Calculated properties

Within r2SCAN+rVV10, antifluorite Li2Se is found to have a mean atomic volume of 17.7 Å³ per atom. As measured, Li2Se (Fm-3m) has a volume of 18.05 Å³/atom (diffraction).
monoclinic Ba2 O15 P5 Rb1 (Pc, No. 7) was studied in HSE06, where its mean atomic volume equals 15.4 Å³ per atom. Experiment gives it a volume of 14.94 Å³/atom (173 K, diffraction).
rhombohedral P2 S6 Sn1 (R3, No. 146) was studied in vdW-DF-cx, where its mean atomic volume equals 22.2 Å³ per atom.
Within MS2, TlAsSe2 (P21/c) is found to have a mean atomic volume of 27.8 Å³ per atom. Experiment gives it a volume of 27.29 Å³/atom (293 K, diffraction).
Within optB88-vdW, scheelite-type LiGdF4 is found to have a mean atomic volume of 12.5 Å³ per atom.
orthorhombic Cu3 K3 S7 Th2 (Cmcm, No. 63) was studied in revTPSS, where its mean atomic volume equals 23.6 Å³ per atom. Experiment gives Cu3 K3 S7 Th2 (Pbcn) a volume of 23.32 Å³/atom (273 K, diffraction).
Within PET-OMat (a learned potential that was trained on PBE), at its own relaxed structure and not DFT's, alamosite (PbSiO3) is found to have a mean atomic volume of 15.7 Å³ per atom. In the lab, PbSiO3 (P2/c) shows a volume of 14.93 Å³/atom (diffraction).
Within PBEsol, monoclinic Ce1 Cl1 O4 W1 (Pc, No. 7) is found to have a mean atomic volume of 15.2 Å³ per atom. When it is measured, the volume is 15.78 Å³/atom (298 K, diffraction).
B2 ScPd was studied in HSE06, where its mean atomic volume equals 17.9 Å³ per atom. In experiments on it, the volume is 17.69 Å³/atom (diffraction).
Within HSEsol, cubic Au (Fm-3m, No. 225) is found to have a mean atomic volume of 17.0 Å³ per atom. Experiment gives Au (Fm-3m) a volume of 16.88 Å³/atom (293 K, diffraction).
Within PBE, CrB-type YSi is found to have a mean atomic volume of 21.7 Å³ per atom.
tetragonal TlInTe2 (I4/mcm, No. 140) was studied in revTPSS, where its mean atomic volume equals 32.1 Å³ per atom. In the lab, it shows a volume of 32.28 Å³/atom (diffraction).
Sr-åkermanite (Sr2MgSi2O7) was studied in SCAN, where its mean atomic volume equals 13.7 Å³ per atom. Experiment gives it a volume of 13.81 Å³/atom (293 K, diffraction).
zircon-type ErVO4 was studied in r²SCAN, where its mean atomic volume equals 12.9 Å³ per atom. Experiment gives ErVO4 (I41/amd) a volume of 13.17 Å³/atom (diffraction).
Within r2SCAN+rVV10, scheelite-type BaWO4 (I41/a, No. 88) is found to have a mean atomic volume of 16.5 Å³ per atom.
Within HSE06, Bi3O4Cl (C2/c) is found to have a mean atomic volume of 19.4 Å³ per atom. Experimentally, Bi3O4Cl (C2/c) has a volume of 18.66 Å³/atom (293 K, diffraction).